Simulation summary

Calculations on hexagonal MoSeTe (P-6m2, no. 187) with PBE+D3(BJ) (remark: without LO-TO splitting) yield a highest phonon wavenumber at q = 0 (without LO–TO splitting) of 336 1/cm.

With MACE-MPA-0 (machine-learned potential), we obtain for tetragonal GeSb2Se4 (I-4m2, no. 119) (remark: without LO-TO splitting) a highest phonon wavenumber at q = 0 (without LO–TO splitting) of 142 1/cm.

As measured, Ge0.25Si0.75 (diamond-type random alloy, Fd-3m) has a highest zone-centre phonon of 502 cm⁻¹ (film, 300 K, Raman scattering). Calculations on trigonal ordered Ge0.25Si0.75 (P3m1, no. 156) (P = 2 GPa) with SevenNet-l3i5 (machine-learned potential) (remark: without LO-TO splitting) yield a highest phonon wavenumber at q = 0 (without LO–TO splitting) of 434 1/cm.

With RPBE, we obtain for trigonal ordered ZnS0.5Se0.5 (P3m1, no. 156) (remark: without LO-TO splitting) a highest phonon wavenumber at q = 0 (without LO–TO splitting) of 272 1/cm.

Calculations on tetragonal WVO4 (I-4m2, no. 119) with PET-OMat-S (machine-learned potential) (remark: without LO-TO splitting) yield a highest phonon wavenumber at q = 0 (without LO–TO splitting) of 630 1/cm.

Calculations on cubic IrIn (Pm-3m, no. 221) with PET-OMat-S (machine-learned potential) (remark: without LO-TO splitting) yield a highest phonon wavenumber at q = 0 (without LO–TO splitting) of 153 1/cm.

Calculations on L12 Pt3In (Pm-3m, no. 221) with PET-MAD-S 1.6 (machine-learned potential) (remark: without LO-TO splitting) yield a highest phonon wavenumber at q = 0 (without LO–TO splitting) of 178 1/cm.

As measured, Sn (alpha-Sn, diamond structure, Fd-3m) has a highest zone-centre phonon of 197 cm⁻¹ (film, Raman spectroscopy). With SevenNet-0 (machine-learned potential), we obtain for α-Sn (remark: without LO-TO splitting) a highest phonon wavenumber at q = 0 (without LO–TO splitting) of 155 1/cm.

Calculations on Li2AgSb (Fm-3m) with PET-MAD-S 1.6 (machine-learned potential) (remark: without LO-TO splitting) yield a highest phonon wavenumber at q = 0 (without LO–TO splitting) of 315 1/cm.

Calculations on trigonal CdAl2SnO6 (P-3m1, no. 164) with MACE-MPA-0+D3(BJ) (machine-learned potential) (remark: without LO-TO splitting) yield a highest phonon wavenumber at q = 0 (without LO–TO splitting) of 803 1/cm.

Calculations on ferroelectric LiTaO3 (R3c) with DFT-PBE (remark: without LO-TO splitting) yield a highest phonon wavenumber at q = 0 (without LO–TO splitting) of 886 1/cm.

Calculations on Ta2Nb3N5 (P-6m2) with DFT-PBE (remark: without LO-TO splitting) yield a highest phonon wavenumber at q = 0 (without LO–TO splitting) of 599 1/cm.

With DFT-PBEsol, we obtain for a sheet of Ca2CuO2Br2 (+2.4% biaxial strain in its plane) (remark: without LO-TO splitting) a highest phonon wavenumber at q = 0 (without LO–TO splitting) of 549 1/cm.

Calculations on monoclinic NbCo4Ni3Si4 (Pm, no. 6) with PET-OMat-S (machine-learned potential) (remark: without LO-TO splitting) yield a highest phonon wavenumber at q = 0 (without LO–TO splitting) of 446 1/cm.

With MACE-MPA-0 (machine-learned potential), we obtain for SrSeS (Cc) (on the lattice of BaSeS) (remark: without LO-TO splitting) a highest phonon wavenumber at q = 0 (without LO–TO splitting) of 301 1/cm.

Calculations on GeBi4Te7 (P-3m1) (at 6 GPa) with GFN1-xTB (tight binding) (remark: without LO-TO splitting) yield a highest phonon wavenumber at q = 0 (without LO–TO splitting) of 208 1/cm.

With DFT-PBEsol, we obtain for trigonal GeSi2 (P-3m1, no. 164) (under uniaxial strain of +1.2% in the [1-100] direction) (remark: without LO-TO splitting) a highest phonon wavenumber at q = 0 (without LO–TO splitting) of 487 1/cm.

With PET-OMAD-S (machine-learned potential), we obtain for a freestanding sheet of ZrSeTe (remark: without LO-TO splitting) a highest phonon wavenumber at q = 0 (without LO–TO splitting) of 244 1/cm.

Calculations on a sheet of Ga2SeTe2 with CHGNet 0.3.0 (machine-learned potential) (remark: without LO-TO splitting) yield a highest phonon wavenumber at q = 0 (without LO–TO splitting) of 212 1/cm.

With DFT-r2SCAN, we obtain for fluorite-type PtGa2 (Fm-3m, no. 225) ((001)-plane biaxial strain: -0.8%) (remark: without LO-TO splitting) a highest phonon wavenumber at q = 0 (without LO–TO splitting) of 171 1/cm.

Calculations on orthorhombic AlMo (Cmmm, no. 65) (constrained to the TiMo lattice) with DFT-PBEsol (remark: without LO-TO splitting) yield a highest phonon wavenumber at q = 0 (without LO–TO splitting) of 382 1/cm.

With PET-OMat-S (machine-learned potential), we obtain for orthorhombic Hf2SiN4 (Imma, no. 74) (remark: without LO-TO splitting) a highest phonon wavenumber at q = 0 (without LO–TO splitting) of 850 1/cm.

Experimentally, unstrained AlSb (F-43m) has a highest zone-centre phonon of 319 cm⁻¹ (infrared reststrahlen reflectivity). With DFT (LDA), we obtain for AlSb (F-43m) (-1.5% biaxial strain in the (001) plane) (remark: without LO-TO splitting) a highest phonon wavenumber at q = 0 (without LO–TO splitting) of 324 1/cm.

With DFT-r2SCAN, we obtain for orthorhombic In2GaAs3 (Imm2, no. 44) (remark: without LO-TO splitting) a highest phonon wavenumber at q = 0 (without LO–TO splitting) of 250 1/cm.

Calculations on a freestanding sheet of MoS2 (uniaxial strain of +3% parallel to the shortest primitive vector, no Poisson relaxation) with GFN1-xTB (tight binding) (remark: without LO-TO splitting) yield a highest phonon wavenumber at q = 0 (without LO–TO splitting) of 400 1/cm.

Calculations on W2GeSi (P-6m2) with DFT-PBEsol (remark: without LO-TO splitting) yield a highest phonon wavenumber at q = 0 (without LO–TO splitting) of 437 1/cm.

Calculations on a sheet of TaTe2 with CHGNet 0.3.0 (machine-learned potential) (remark: without LO-TO splitting) yield a highest phonon wavenumber at q = 0 (without LO–TO splitting) of 143 1/cm.

Calculations on Si3C2Ge (P3m1) with PET-MAD-S 1.6 (machine-learned potential) (remark: without LO-TO splitting) yield a highest phonon wavenumber at q = 0 (without LO–TO splitting) of 801 1/cm.

Experiment gives unstrained BaTiO3 (Amm2) a highest zone-centre phonon of 532 cm⁻¹ (Raman scattering). Calculations on orthorhombic BaTiO3 ((001)-plane biaxial strain: -0.8%) with DFT-PBEsol (remark: without LO-TO splitting) yield a highest phonon wavenumber at q = 0 (without LO–TO splitting) of 522 1/cm.

With DFT (LDA), we obtain for γ-TiAl (P4/mmm, no. 123) ((100) in-plane biaxial strain of +2.4%, no out-of-plane cell relaxation) (remark: without LO-TO splitting) a highest phonon wavenumber at q = 0 (without LO–TO splitting) of 286 1/cm.

Calculations on orthorhombic TaWCN (Pmm2, no. 25) with SevenNet-l3i5 (machine-learned potential) (remark: without LO-TO splitting) yield a highest phonon wavenumber at q = 0 (without LO–TO splitting) of 593 1/cm.

With DFT-PBE, we obtain for fluorite-type CoSi2 ((001)-plane biaxial strain: -1.2%) (remark: without LO-TO splitting) a highest phonon wavenumber at q = 0 (without LO–TO splitting) of 339 1/cm.